Formula	Symmetry	Case	Method	Remark	Result	expt.
ordered GaTe0.25Se0.75	P3m1	neutral Ga self-interstitial, 32-atom cell	vdW-DF-cx	doubtful: the cells may differ in a second way, such as a distortion that only some of them made, so their differences needn't come from the stated change	calculated maximum gap around the Fermi energy 0.628 eV; calculated E_gap (HOMO-LUMO) 0.000 eV	-
Sn2SrPbO6	P4/mmm	-	r2SCAN	-	mean atomic volume 13.5 Å³/atom	-
Sn2ZrS6	C2/m	-	r²SCAN+D3(BJ)	-	orientationally averaged effective hole mass (harmonic average) 1.173 m₀	-
In3As2Sb	I-4m2	-	PET-OMAD-S (machine-learned potential)	-	mean atomic volume 30.3 Å³/atom	-
cubic indium nitride	-	-	r2SCAN	-	mean atomic volume 15.6 Å³/atom	InN (P63mc): volume = 15.39 Å³/atom (diffraction)
ZnAgTi2	P4/mmm	-	LDA	-	D(E) averaged from about 0.2 eV below to about 0.2 eV above E_F 1.303 states/eV per atom; mean magnitude of the group velocity on the Fermi surface 3.001 10⁵ m/s; highest spin moment of any atom 0.000 μB	-
3C-aluminum nitride	-	substitutional C impurity at the N site, 1 in 27	PBEsol	-	energy of substitution 5.07 eV	-
Nb2TaCN2	P3m1	substitutional W impurity at the Nb site (next to 6 N), 1 in 8	r2SCAN	-	energy of substitution 1.20 eV	-